DFT (PBE) predicts that a 2D sheet of Bi2 Sb4 Se2 Te7 has a cell parameter a of 4.295 angstrom, a b of 22.34 angstrom, an average nearest-neighbor distance of 2.995 angstrom, a separation of the outermost nuclei along the surface normal of 7.499 angstrom and a mean interatomic distance between antimony and its 6 nearest neighbouring atoms of 3.068 angstrom. HSE06 hybrid DFT predicts that a sheet of InGaSe2 has an E_vac − E_VBM of 5.82 eV. vdW-DF-cx gives a neutral C vacancy in K2PdC2 in P-3m1 (30-atom cell) a net spin magnetization integrated over the cell of 2 μB and a max. atomic spin moment m_s of 0.888 μB. DFT (PBEsol) gives SrEuSiGe3 in Imm2 a heat of formation of -0.55 eV/atom. DFT (PBEsol) predicts that a neutral titanium monovacancy in O4 Ti1 V1 in Cmmm (24-atom cell) has a D(E) averaged from about 0.4 eV below to about 0.4 eV above E_F of 0.047 states/eV per atom. HSE06@PBE predicts that a (001) slab of Ga1 Li1 O2 in P4_12_12 (4.8 Å film) has a theoretical lowest direct band-gap energy E_dir of 4.242 eV. In the lab, bulk Ga1 Li1 O2 (orthorhombic, Pna21) shows a band gap of 5.6 eV. r2SCAN meta-GGA gives a (010) slab of Cd2 Mg1 S3 in Imm2 (12.2 Å film) an average nearest-neighbor distance of 2.460 angstrom, a film thickness t from the outermost nuclear positions of 10.42 angstrom and a shortest interatomic distance of 2.420 angstrom. DFT (PBEsol) predicts that the (100) surface of Cu2TlSe2 in I4/mmm (3.8 Å film) has an electron work function of 4.90 eV. DFT (PBEsol) predicts that a neutral oxygen monovacancy (3-fold site) in Mn1 O4 Sn1 in P2/m (24-atom cell) has a mean outward NN displacement Δr around the defect of -0.073 angstrom and a maximum host-atom displacement of 0.140 angstrom. SCAN predicts that a silver-on-gold substitution in Al1 Au1 Ga1 in I-4m2 (under +4.5% of biaxial strain in the (001) plane, 12.5% Ag) has a D(E) averaged from about 0.4 eV below to about 0.4 eV above E_F of 0.278 states/eV per atom. AM05 gives a neutral germanium monovacancy (site 15 of 15) in Ge15 Si1 in Pm (32-atom cell, Si-rich) (remark: doubtful: it includes the strain energy of another functional's geometry) a ΔE_f of 2.02 eV. MACE-MPA-0 (machine-learned potential) predicts that zincblende CdO has a volume of 17.1 Å³ per atom. In the lab, CdO (Fm-3m) shows a volume of 12.94 Å³/atom (diffraction). DFT (PBE) predicts that O2 Pt3 S4 Zn1 in Amm2 has a D(E) averaged from about 0.4 eV below to about 0.4 eV above E_F of 0.167 states/eV per atom and an alloy formation enthalpy from the Cmmm parent compounds Pt3ZnO6 and Pt3ZnS6 of 61.48 meV atom⁻¹. DFT (PBEsol) gives the (010) surface of AuCuSn2 in Imm2 (5.2 Å film) a surface formation energy of 1.13 J/m^2. DFT (PBE) predicts that a phosphorus-on-sulfur substitution (site 1 of 3) in Hf1 S3 Se1 Zr1 in P3m1 (1 in 12) (remark: doubtful: it includes the strain energy of another functional's geometry) has an energy of substitution of 2.63 eV. rigid-ion Morse (force field) predicts that Mg1 O8 Sc4 Zn1 in F-43m has a bulk modulus K of 163 GPa. HSE06@PBE gives a (100) slab of S1 Se1 Sn2 in Pmn2_1 (6.2 Å film) a CBM depth below vacuum of 4.13 eV. DFT (PBEsol) predicts that Na3AsSe3 in P213 has a theoretical largest energy gap near the Fermi level of 1.976 eV and a theoretical gap between the highest occupied and lowest unoccupied levels of 1.976 eV. DFT (PBE) gives a 2D sheet of Br1 Mo1 P1 in R3m (4 layers) a D(E) averaged from about 0.2 eV below to about 0.2 eV above E_F of 0.354 states/eV per atom. r2SCAN meta-GGA gives a (010) slab of marcasite-type FeP2 in Pnnm (16.9 Å film) (remark: doubtful) an E_vac − E_VBM of 5.45 eV. DFT (PBEsol) gives an antimony-on-arsenic substitution in proustite Ag3AsS3 (1 in 4) a cell parameter a of 10.68 angstrom, a unit-cell parameter c of 8.802 angstrom, an average distance from the impurity site to the 3 nearest atoms of 2.491 angstrom and a change in cell volume per atom of 1.261 %. DFT (PBE) gives a (100) slab of Au1 Si3 Sr1 in I4mm (6.7 Å film) a surface formation energy of 0.73 J/m^2. HSE06@PBE predicts that the (010) surface of AlGa5P6 in Cm (17.5 Å film) has a theoretical lowest direct band-gap energy E_dir of 2.213 eV. DFT-LDA gives a (11-20) slab of As2 Ga2 In1 Sb1 in P3m1 (6.3 Å film) a CBM depth below vacuum of 4.94 eV. DFT-LDA predicts that Pb substituting for Sb in Sb2S3 in R-3m (under -0.5% of biaxial strain in the (0001) plane, 12.5% Pb) has a theoretical gap between the highest occupied and lowest unoccupied levels of 0.000 eV. rev-vdW-DF2 predicts that Sc4GeTe7 in P-3m1 has a theoretical largest energy gap near the Fermi level of 0.387 eV and a theoretical gap between the highest occupied and lowest unoccupied levels of 0.387 eV. LAK predicts that Bi2 O2 Se1 in I4/mmm has a theoretical largest energy gap near the Fermi level of 1.015 eV and a theoretical gap between the highest occupied and lowest unoccupied levels of 1.015 eV. r2SCAN meta-GGA predicts that a neutral Ni vacancy (site 4 of 4) in Fe2CoNi5 in Pmmm (32-atom cell, from the pure elements) (remark: doubtful: it includes the strain energy of another functional's geometry) has a ΔE_f of 2.12 eV. DFT (PBE) predicts that neutral hydrogen at an interstitial site in Ge13 Si3 in Cm (32-atom cell, Ge-rich) has a ΔE_f of 1.11 eV. DFT (PBEsol) predicts that the (001) surface of Sr2HfZrO6 in P21/c (8.8 Å film) (remark: doubtful: it includes the strain energy of another functional's geometry) has a surface formation energy of 1.31 J/m^2. r2SCAN meta-GGA predicts that a (10-10) slab of anti-NiAs-type RhB (8.7 Å film) has a D(E) averaged from about 0.2 eV below to about 0.2 eV above E_F of 0.195 states/eV per atom. PET-OMat-S (machine-learned potential) gives Ga1 Pt1 Sr1 Zn1 in R3m a VRH shear modulus G of 21.41 GPa, a polycrystalline Young's modulus (Hill) of 57.47 GPa, a C11 of 119.0 GPa, a C12 of 73.24 GPa, a C13 of 29.33 GPa and a C33 of 76.69 GPa.